Calculated properties

With DSH, we obtain for MgS (magnesium sulfide) [#136] a calculated smallest direct gap of 5.456 eV.

Calculations on TaMoSi$_2$As$_2$ [#99] with PBEsol yield a volume of 15 Å³/atom.

Calculations on VPd [P4/nmm] with PBEsol yield a density of states within about 0.4 eV of the Fermi level of 0.999 states/eV per atom and a highest zone-centre vibration of the computed cell of 261.2 cm⁻¹.

With MS0, we obtain for Ta$_4$W$_2$Mo$_3$ [#164] a density of states within about 0.2 eV of the Fermi level of 0.543 states/eV per atom.

With r²SCAN, we obtain for GeZr$_3$C$_3$Sn [#38] a volume of 19 Å³/atom.

With HSE06, we obtain for Rb$_2$CdF$_2$Cl$_2$ [#139] (under 4.5 GPa) a volume of 22 Å³/atom.

Calculations on wolframite-type indium tantalate (uniaxial [010] strain of +1%) with r²SCAN yield a volume of 12 Å³/atom. Experimentally, unstrained InTaO4 (P2/c) has a volume of 11.98 Å³/atom (diffraction).

With r²SCAN, we obtain for MgMn$_3$OTe$_3$ [#5] a net moment of 0.0 μB/atom.